First-principles data

[DFT (r2SCAN)] FeB-type TiB, -2.4% (010) biaxial strain: length of lattice vector a = 5.958 angstrom, unit cell dimension b = 3.068 angstrom, c = 4.447 angstrom, density = 4.795 g/cm3, average nearest-neighbor distance ⟨d_NN⟩ = 2.065 angstrom, shortest center-to-vertex distance in the Ti coordination polyhedron = 2.308 angstrom; vs experiment: TiB (Pnma): a = 6.14, b = 3.06, c = 4.57 Å (polycrystal, Debye-Scherrer X-ray powder diffraction, on the paper's own axes); unstrained TiB (Pnma): density 4.5 g/cm³
[r2SCAN+D3(BJ)] LiYI₄ (#10): length of lattice vector a = 7.371 angstrom, unit cell dimension b = 4.311 angstrom, c = 7.385 angstrom, density = 4.507 g/cm3, average nearest-neighbor distance ⟨d_NN⟩ = 3.002 angstrom
[DFT-PBEsol] CoPd₄In₅ (#123): length of lattice vector a = 3.177 angstrom, c = 16.48 angstrom, density = 10.57 g/cm3, average nearest-neighbor distance ⟨d_NN⟩ = 2.775 angstrom
[r2SCAN+D3(BJ)] C₁₄H₁₄B₂N₂O₁₂Pt (#2) (remark: doubtful: two programs disagree under rVV10): length of lattice vector a = 3.597 angstrom